Calculated properties

According to PBEsol, LiCoOSe (R3m) has a mean atomic volume of 12.4 Å3/atom. According to PBE+U, K<sub>4</sub>Pd<sub>3</sub>CoF<sub>12</sub> (P-1) has a mean atomic volume of 15.4 Å3/atom. According to PET-OMat-S (machine-learned potential), Sn2Ge2SeTe3 (Cm) (-1.5% uniaxial strain along [001]) has a mean atomic volume of 29.5 Å3/atom. At the PBE level, In2AlAsSb2 (Pm) (+1% biaxial strain in the (010) plane) shows a mean atomic volume of 32.4 Å3/atom. In the lab, AlCu (C2/m) shows a volume of 14.03 Å³/atom (diffraction). At the PET-OMat-S (machine-learned potential) level, AlCu (P4/nmm) (remark: doubtful: it relaxed to a cell whose proportions differ from the given one's by over 8%) shows a mean atomic volume of 13.7 Å3/atom. According to PBEsol, Cs2Ge2Cl3Br3 (Cm) (at 1 GPa) has a mean atomic volume of 30.3 Å3/atom. According to PBE+U, Rb<sub>2</sub>AgFeF<sub>6</sub> (I4/mmm) has a mean atomic volume of 17.1 Å3/atom. According to LDA, Sc6InN7 (R-3m) has a mean atomic volume of 11.1 Å3/atom. At the PBE level, Pb<sub>3</sub>Sn<sub>2</sub>Se<sub>2</sub>Te<sub>3</sub> (I4mm) (uniaxial strain ∥ [110]: +1.5%) shows a mean atomic volume of 33.0 Å3/atom. According to RPBE, Li<sub>4</sub>SrSe<sub>2</sub>I<sub>2</sub> (P4/mmm) has a mean atomic volume of 30.7 Å3/atom. In experiments on SbNbO4 (Pna21), the volume is 13.47 Å³/atom (diffraction). According to r2SCAN, SbNbO<sub>4</sub> (P2<sub>1</sub>/c) (relaxed from P21/c) has a mean atomic volume of 14.0 Å3/atom. Experimentally, SnO (P4/nmm) has a volume of 17.46 Å³/atom (diffraction). At the r2SCAN+D3(BJ) level, α-SnO (P4/nmm) shows a mean atomic volume of 17.2 Å3/atom. At the rigid-ion Morse (force field) level, ordered Sn<sub>0.5</sub>Ge<sub>0.5</sub>O<sub>2</sub> (I4<sub>1</sub>md) shows a mean atomic volume of 10.7 Å3/atom. In experiments on LuAuSn (F-43m) at ambient pressure, the volume is 23.58 Å³/atom (diffraction). At the MACE-MPA-0 (machine-learned potential) level, LuAuSn (P63mc) (at 1.5 GPa) shows a mean atomic volume of 22.6 Å3/atom. At the PET-MAD-S 1.6 (machine-learned potential) level, CsBiO<sub>2</sub> (C2/c) shows a mean atomic volume of 24.6 Å3/atom. At the PET-OMat-S (machine-learned potential) level, VCo<sub>3</sub>N (Pm-3m) (under biaxial strain of +0.5% in the (001) plane) shows a mean atomic volume of 10.7 Å3/atom. Experiment gives unstrained SiC (R3m) a volume of 10.35 Å³/atom (diffraction). According to Vashishta (force field), 4H-SiC (P6<sub>3</sub>mc) (uniaxial strain ∥ [1-100]: +2.4%) has a mean atomic volume of 10.4 Å3/atom. According to PBEsol, MoRu (Amm2) has a mean atomic volume of 14.4 Å3/atom. At the PET-MAD-S 1.6 (machine-learned potential) level, NbSiC<sub>2</sub> (P3m1) (P3m1 configuration, 12% heteroatomic pairs) shows a mean atomic volume of 12.2 Å3/atom. According to PBE, ordered Sn<sub>0.5</sub>Si<sub>0.5</sub>O<sub>2</sub> (Cmmm) (under biaxial strain of -1% in the (001) plane) has a mean atomic volume of 10.1 Å3/atom. As measured, Si (Fd-3m) has a volume of 20.02 Å³/atom (diffraction). According to MACE-MPA-0 (machine-learned potential), Si-XII (remark: doubtful: this method may have relaxed the cell to another structure than the given one) has a mean atomic volume of 18.4 Å3/atom. According to PBE, ordered Hf<sub>0.5</sub>Ti<sub>0.5</sub>Se<sub>2</sub> (P-4m2) has a mean atomic volume of 22.8 Å3/atom. At the PBE level, PbSnGe<sub>2</sub> (P3m1) shows a mean atomic volume of 31.5 Å3/atom. Experiment gives unstrained NiB (Cmcm) a volume of 8.02 Å³/atom (diffraction). According to PET-OMat-S (machine-learned potential), NiB (P63/mmc) (+1% biaxial strain in the (0001) plane) has a mean atomic volume of 8.6 Å3/atom. According to PET-OMat-S (machine-learned potential), Ti<sub>2</sub>CrSi<sub>6</sub> (C222) has a mean atomic volume of 13.3 Å3/atom. At the r2SCAN+rVV10 level, ordered W<sub>0.5</sub>Mo<sub>0.5</sub>Te<sub>1.25</sub>S<sub>0.25</sub>Se<sub>0.5</sub> (Cm) (under biaxial strain of -1.2% in the (100) plane) shows a mean atomic volume of 23.1 Å3/atom. At the PBEsol level, Al<sub>3</sub>V<sub>3</sub>P<sub>8</sub> (R3) shows a mean atomic volume of 21.1 Å3/atom. According to PET-OMat-S (machine-learned potential), Fe3Ni2 (P4/mmm) (+1.5% biaxial strain in the (100) plane) has a mean atomic volume of 11.6 Å3/atom. According to SevenNet-l3i5 (machine-learned potential), Mn2CoO3 (P-3m1) has a mean atomic volume of 10.9 Å3/atom. According to PBE, KYAg<sub>8</sub> (C2/m) (under biaxial strain of -1.5% in the (001) plane) has a mean atomic volume of 22.8 Å3/atom. At the r2SCAN level, FeB-type TiSi (under biaxial strain of +0.75% in the (001) plane) shows a mean atomic volume of 14.9 Å3/atom. At the MACE-MPA-0 (machine-learned potential) level, Ca<sub>3</sub>TiO<sub>5</sub> (I4/mcm) shows a mean atomic volume of 13.7 Å3/atom.